Simulation summary

GGA-PBE run on (001)-oriented HfMoSi surface (Pnma), 8.1 Å film finished: electron work function = 4.28 eV
optB86b-vdW run on TaReS4 (Pm), sheet, 3 layers finished: calculated smallest valence-to-conduction band gap at the same k-point = 1.366 eV
GGA-PBEsol run on Ga3AlP2As2 (R3m) finished: calculated smallest valence-to-conduction band gap at the same k-point = 1.110 eV
r²SCAN run on Y2Sc2In3N7 (Imm2) finished: atomic volume = 12.9 A^3/atom
GGA-PBE run on WAlBi (I4mm), (100) surface, 5.3 Å film finished: surface energy per unit area = 1.02 J m-2
PET-OMAD-S (machine-learned potential) run on ScAlN2 (P3m1), (11-20) surface, 6.7 Å film finished: surface energy per unit area = 1.54 J m-2
r²SCAN run on (010)-oriented BaPd2SbBi surface (Pmm2), 7.3 Å film (remark: doubtful: it includes the strain energy of another functional's geometry) finished: surface energy per unit area = 0.70 J m-2
PET-OMat-S (machine-learned potential) run on (100)-oriented Co3Al8 surface (C2/m), 12.1 Å film finished: surface energy per unit area = 0.95 J m-2
GGA-PBEsol run on (100)-oriented ordered In0.4Ga0.6As surface (C2), 4.6 Å film finished: electron work function = 4.89 eV
BLYP+D3 run on (11-20)-oriented wurtzite silicon carbide surface, 7.7 Å film, hydrogen-capped finished: electron affinity = 1.65 eV
vdW-DF-cx run on orthorhombic germanium monosulfide, atomically thin sheet, 1 layer finished: electron affinity = 3.39 eV; vs experimental value: GeS (Pnma): electron affinity 4.11 eV (photoemission ionisation energy minus band gap)
GGA-PBE run on Fe2CoCu (Pmmm), (110) surface, 6.2 Å film finished: average nearest-neighbour interatomic distance = 2.487 Å, slab thickness between the outermost nuclei = 4.256 Å, shortest nearest-neighbor distance = 2.440 Å
MACE-MPA-0+D3(BJ) (machine-learned potential) run on ZrO2 (zirconia) (Pca2_1) finished: atomic volume = 11.6 A^3/atom; vs experimental value: volume 11.28 Å³/atom (diffraction)
GGA-PBEsol run on anhydrite (calcium sulfate) (Cmcm), (100) facet, 10.5 Å film finished: calculated Eg = 5.69 eV
BLYP run on Ni3CuAuAg3Sn4 (P2/m) finished: formation energy = 0.16 eV atom⁻¹
GGA-PBE run on TaW (Cmmm), (100) surface, 6.5 Å film finished: DOS near EF (about ±0.2 eV) = 1.536 states/eV per atom
PET-OMat-S (machine-learned potential) run on HfNb3O8 (Pmmm) finished: atomic volume = 12.5 A^3/atom
DFT-LDA run on ReAg2Cl6 (R-3) finished: maximum site-projected spin moment = 0.001 Bohr magnetons
GGA-PBEsol run on (001)-oriented RuCoAl surface (Cmcm), 10.6 Å film finished: magnetization M = 0.69 μ_B/atom
GGA-PBEsol run on ordered NaBr0.5Cl0.5 (P4/mmm) finished: atomic volume = 24.0 A^3/atom
PET-OMAD-S (machine-learned potential) run on (100)-oriented ordered Al0.5Ga0.5As surface (P-4m2), 18.3 Å film finished: surface energy per unit area = 0.71 J m-2
GGA-PBE run on (001)-oriented CoNiAs2 surface (Pnnm), 9.1 Å film finished: DOS near EF (about ±0.4 eV) = 0.691 states/eV per atom
GGA-PBEsol run on RhCo (P-6m2) finished: formation energy = 0.07 eV atom⁻¹
r²SCAN run on Al6P5N (P31m) finished: a-axis lattice constant = 6.456 Å, cell parameter along the c axis = 6.095 Å
GGA-PBE run on Al2BN3 (Cmc2_1) finished: calculated smallest valence-to-conduction band gap at the same k-point = 4.883 eV
GGA-PBE run on (100)-oriented CeCu2Ge2 surface (I4/mmm), 4.2 Å film finished: DOS near EF (about ±0.2 eV) = 1.517 states/eV per atom, spin polarisation near the Fermi level = 75.76 %, maximum site-projected spin moment = 0.868 Bohr magnetons
vdW-DF-cx run on TiRh (R-3m), (11-20) surface, 5.9 Å film (remark: doubtful: it includes the strain energy of another functional's geometry) finished: surface energy per unit area = 2.16 J m-2
r²SCAN run on Mg3Cd2BeZn2S8 (Cmm2) finished: direction-averaged hole mass mh (harmonic mean) = 0.611 m_0, excess enthalpy over a mechanical mixture of Cmm2 Mg3Cd2Zn3S8 and Cmm2 Mg3Cd2Be3S8 = -5.605 meV/atom
LAK run on Mg2SnGeO6 (R3), B_Sn, 1 in 4 finished: calculated largest eigenvalue gap in the neighborhood of the Fermi level = 2.448 eV, calculated highest occupied to lowest unoccupied eigenvalue gap = 0.000 eV
RPBE run on YSc4N5 (R-3m), C substituting for N (site 1 of 3), 1 in 15 (remark: doubtful: the moment doesn't fit the electron count, so bands are partly filled on this k-mesh) finished: net spin magnetization integrated over the cell = 0.682 Bohr magnetons, maximum site-projected spin moment = 0.338 Bohr magnetons
HSEsol run on Sc3AlInN5 (Cm), neutral V_Sc (site 3 of 3), 30-atom cell (remark: doubtful: the moment doesn't fit the electron count, so bands are partly filled on this k-mesh) finished: calculated largest eigenvalue gap in the neighborhood of the Fermi level = 2.058 eV, calculated highest occupied to lowest unoccupied eigenvalue gap = 0.000 eV, net spin magnetization integrated over the cell = 2.494 Bohr magnetons, maximum site-projected spin moment = 0.381 Bohr magnetons
PBE0@PBE run on matteuccite (NaH3SO5), N_O (site 5 of 5), 5% N finished: calculated highest occupied to lowest unoccupied eigenvalue gap = 5.342 eV, net spin magnetization integrated over the cell = 1 Bohr magnetons, maximum site-projected spin moment = 0.330 Bohr magnetons